[PBEsol] cadmium telluride (CdTe), (001) plane strained biaxially by +1%: VRH shear modulus G = 14.10 GPa, aggregate Young's modulus Y (VRH) = 37.86 GPa, elastic strain energy = 0.762 meV atom⁻¹, average in-plane normal stress (+ tensile, − compressive) = 0.387 GPa, isotropic Poisson ratio (VRH) = 0.343; vs experimental value: unstrained CdTe (F-43m): shear modulus = 13.9 GPa (polycrystal), Young's modulus = 35.9 GPa (ceramic, 298 K, hot pressed), Poisson's ratio = 0.4
[PBEsol] K₄ZnAs₂ (No. 166): VRH shear modulus G = 7.89 GPa, aggregate Young's modulus Y (VRH) = 20.43 GPa, C11 = 29.96 GPa, C12 = 9.65 GPa, C13 = 7.25 GPa, C33 = 41.13 GPa
[PET-OMAD-S (machine-learned potential)] chalcopyrite copper gallium telluride (No. 122): VRH shear modulus G = 22.38 GPa, aggregate Young's modulus Y (VRH) = 58.89 GPa, C11 = 71.30 GPa, C12 = 44.42 GPa, C13 = 44.01 GPa, C33 = 71.27 GPa; vs experimental value: Young's modulus = 60.4 GPa (chalcopyrite, ultrasound)
[PET-OMAD-S (machine-learned potential)] TaW₂Mo (No. 216): VRH shear modulus G = 97.64 GPa, aggregate Young's modulus Y (VRH) = 260.4 GPa, C11 = 405.0 GPa, C12 = 188.1 GPa, C44 = 91.02 GPa, isotropic Poisson ratio (VRH) = 0.333
[PET-OMAD-S (machine-learned potential)] YSc₃Ni₄Bi₄ (No. 215): VRH shear modulus G = 56.32 GPa, aggregate Young's modulus Y (VRH) = 140.8 GPa, highest Γ-point phonon frequency of the simulation cell = 222.8 cm^-1, E_mix (ref. YNiBi and ScNiBi, both F4̄3m) = 11.22 meV atom⁻¹, isotropic Poisson ratio (VRH) = 0.250, polycrystalline longitudinal sound velocity = 4.357 km/s
[PET-OMAD-S (machine-learned potential)] AgAl₃ (No. 221): VRH shear modulus G = 33.16 GPa, aggregate Young's modulus Y (VRH) = 88.70 GPa, C11 = 127.9 GPa, C12 = 72.44 GPa, C44 = 37.37 GPa, isotropic Poisson ratio (VRH) = 0.337
[PBEsol] SnSi (No. 216): VRH shear modulus G = 38.26 GPa, aggregate Young's modulus Y (VRH) = 95.05 GPa, highest Γ-point phonon frequency of the simulation cell = 343.2 cm^-1, ΔH_mix from the Fd3̄m end members Sn and Si = 139.8 meV atom⁻¹, isotropic Poisson ratio (VRH) = 0.242, polycrystalline longitudinal sound velocity = 4.988 km/s
[PET-OMAD-S (machine-learned potential)] KLi₃I₄ (No. 221): VRH shear modulus G = 9.99 GPa, aggregate Young's modulus Y (VRH) = 25.32 GPa, highest Γ-point phonon frequency of the simulation cell = 196.7 cm^-1, isotropic Poisson ratio (VRH) = 0.267, polycrystalline longitudinal sound velocity = 2.891 km/s, vt (polycrystal) = 1.630 km/s
[PET-OMAD-S (machine-learned potential)] otavite (CdCO3) (R-3c): VRH shear modulus G = 35.62 GPa, aggregate Young's modulus Y (VRH) = 95.54 GPa, C11 = 186.0 GPa, C12 = 97.02 GPa, C13 = 75.87 GPa, C33 = 98.83 GPa
[PBEsol] MgZn₂O₃ (No. 156), uniaxial strain ε = +1% along [0001]: VRH shear modulus G = 41.31 GPa, aggregate Young's modulus Y (VRH) = 112.4 GPa, C11 = 210.8 GPa, C12 = 106.2 GPa, C13 = 87.54 GPa
[PBEsol] Ge₃Si (No. 115), uniaxial strain ε = +1.5% along [001]: VRH shear modulus G = 52.86 GPa, aggregate Young's modulus Y (VRH) = 127.5 GPa, C11 = 153.5 GPa, C12 = 19.62 GPa, C13 = 44.35 GPa, C33 = 127.7 GPa
[PBEsol] CdZnS2 (P-4m2): VRH shear modulus G = 24.25 GPa, aggregate Young's modulus Y (VRH) = 65.15 GPa, C11 = 108.0 GPa, C12 = 37.51 GPa, C13 = 60.18 GPa
[PBEsol] In2AlN3 (P3m1): VRH shear modulus G = 64.05 GPa, aggregate Young's modulus Y (VRH) = 168.4 GPa, C11 = 250.1 GPa, C12 = 101.5 GPa, C13 = 88.22 GPa
[PET-OMAD-S (machine-learned potential)] Ir3Pt (Pm-3m): VRH shear modulus G = 198.6 GPa, aggregate Young's modulus Y (VRH) = 495.2 GPa, highest Γ-point phonon frequency of the simulation cell = 191.8 cm^-1, ΔH_mix from the Fm3̄m end members Pt and Ir = 74.50 meV atom⁻¹, isotropic Poisson ratio (VRH) = 0.247, polycrystalline longitudinal sound velocity = 5.127 km/s
[PET-MAD-S 1.6 (machine-learned potential)] ZrSiC₂ (No. 156): VRH shear modulus G = 79.30 GPa, aggregate Young's modulus Y (VRH) = 204.2 GPa, C11 = 267.8 GPa, C12 = 90.91 GPa, C13 = 116.0 GPa, C33 = 259.8 GPa
[PBEsol] zinc telluride (ZnTe), (001) plane strained biaxially by +3%: VRH shear modulus G = 23.42 GPa, aggregate Young's modulus Y (VRH) = 60.11 GPa, elastic strain energy = 8.582 meV atom⁻¹, average in-plane normal stress (+ tensile, − compressive) = 1.738 GPa, isotropic Poisson ratio (VRH) = 0.283; vs experimental value: unstrained ZnTe (F-43m): shear modulus = 23.4 GPa, Young's modulus = 61.3 GPa (bulk sample, nanoindentation), Poisson's ratio = 0.31
[PBEsol] osmium diselenide (OsSe₂) (No. 205): VRH shear modulus G = 115.3 GPa, aggregate Young's modulus Y (VRH) = 285.5 GPa, C11 = 385.6 GPa, C12 = 79.99 GPa, C44 = 95.31 GPa, isotropic Poisson ratio (VRH) = 0.238
[PBEsol] Cd₂STe (No. 156): VRH shear modulus G = 13.96 GPa, aggregate Young's modulus Y (VRH) = 38.21 GPa, C11 = 67.65 GPa, C12 = 40.63 GPa, C13 = 34.94 GPa, C33 = 80.21 GPa
[PET-OMAD-S (machine-learned potential)] In₃GaN₄ (No. 115): VRH shear modulus G = 57.48 GPa, aggregate Young's modulus Y (VRH) = 151.7 GPa, C11 = 234.5 GPa, C12 = 64.76 GPa, C13 = 118.8 GPa, C33 = 187.2 GPa
[PET-MAD-S 1.6 (machine-learned potential)] Na₃VSe₄ (No. 217): VRH shear modulus G = 6.67 GPa, aggregate Young's modulus Y (VRH) = 18.46 GPa, C11 = 47.82 GPa, C12 = 15.70 GPa, C44 = 3.35 GPa, isotropic Poisson ratio (VRH) = 0.384
[EAM (force field)] TiCuAl (No. 107) (remark: doubtful: it relaxed to a cell whose proportions differ from the given one's by over 8%): VRH shear modulus G = 33.60 GPa, aggregate Young's modulus Y (VRH) = 88.36 GPa, C11 = 141.2 GPa, C12 = 43.61 GPa, C13 = 69.09 GPa, C33 = 83.71 GPa
[SevenNet-0 (machine-learned potential)] ZrRuPtSi2 (I-4m2): VRH shear modulus G = 17.49 GPa, aggregate Young's modulus Y (VRH) = 50.86 GPa, C11 = 217.0 GPa, C12 = 140.6 GPa, C13 = 174.9 GPa, C33 = 299.8 GPa
[PBEsol] SrGaSnH (P3m1): VRH shear modulus G = 33.71 GPa, aggregate Young's modulus Y (VRH) = 80.58 GPa, C11 = 117.1 GPa, C12 = 29.59 GPa, C13 = 20.23 GPa
[PET-OMAD-S (machine-learned potential)] PdHg₂ (No. 123): VRH shear modulus G = 26.19 GPa, aggregate Young's modulus Y (VRH) = 71.10 GPa, C11 = 136.8 GPa, C12 = 27.16 GPa, C13 = 72.17 GPa, C33 = 149.6 GPa
[PET-OMAD-S (machine-learned potential)] In₂AlP₂As (No. 119): VRH shear modulus G = 30.61 GPa, aggregate Young's modulus Y (VRH) = 79.60 GPa, C11 = 115.4 GPa, C12 = 31.54 GPa, C13 = 52.73 GPa, C33 = 92.29 GPa
[PET-OMAD-S (machine-learned potential)] zircon-type lutetium phosphate: VRH shear modulus G = 68.63 GPa, aggregate Young's modulus Y (VRH) = 172.0 GPa, C11 = 211.1 GPa, C12 = 54.47 GPa, C13 = 60.14 GPa, C33 = 284.0 GPa; vs experimental value: shear modulus = 73.3 GPa (Hill average of elastic constants measured by Brillouin scattering), Young's modulus = 192.1 GPa (Hill average of elastic constants measured by Brillouin scattering), C11 = 320 GPa (Brillouin scattering), C12 = 36 GPa (Brillouin scattering), C13 = 115 GPa (Brillouin scattering), C33 = 382 GPa (Brillouin scattering)
[PET-OMAD-S (machine-learned potential)] RhAl₃ (No. 187): VRH shear modulus G = 40.81 GPa, aggregate Young's modulus Y (VRH) = 107.6 GPa, C11 = 142.0 GPa, C12 = 52.78 GPa, C13 = 76.26 GPa, C33 = 228.4 GPa
[PET-OMAD-S (machine-learned potential)] SrCaS₂ (No. 123): VRH shear modulus G = 35.68 GPa, aggregate Young's modulus Y (VRH) = 88.32 GPa, highest Γ-point phonon frequency of the simulation cell = 249.8 cm^-1, E_mix (ref. CaS and SrS, both Fm3̄m) = 29.08 meV atom⁻¹, isotropic Poisson ratio (VRH) = 0.238, polycrystalline longitudinal sound velocity = 5.660 km/s
[PBE] AlB₂As₃ (No. 119): VRH shear modulus G = 75.43 GPa, aggregate Young's modulus Y (VRH) = 180.4 GPa, C11 = 208.4 GPa, C12 = 22.82 GPa, C13 = 56.54 GPa
[SevenNet-0 (machine-learned potential)] TiV₂CN₂ (No. 187): VRH shear modulus G = 43.26 GPa, aggregate Young's modulus Y (VRH) = 123.0 GPa, C11 = 420.6 GPa, C12 = 253.6 GPa, C13 = 117.9 GPa, C33 = 525.8 GPa
[PBEsol] BeZnSeTe (No. 160), (0001) plane strained biaxially by -3%: VRH shear modulus G = 35.66 GPa, aggregate Young's modulus Y (VRH) = 92.44 GPa, C11 = 132.9 GPa, C12 = 52.28 GPa, C13 = 41.40 GPa
[PET-OMAD-S (machine-learned potential)] tetragonal germania: VRH shear modulus G = 128.0 GPa, aggregate Young's modulus Y (VRH) = 323.4 GPa, C11 = 281.3 GPa, C12 = 181.2 GPa, C13 = 164.6 GPa, C33 = 528.9 GPa; vs experimental value: shear modulus = 150 GPa (tetragonal, isotropic average), Young's modulus = 378 GPa (tetragonal), C11 = 337.2 GPa (rutile structure, 298 K), C12 = 188.2 GPa (rutile structure, 298 K), C13 = 187.4 GPa (rutile structure, 298 K), C33 = 599.4 GPa (rutile structure, 298 K)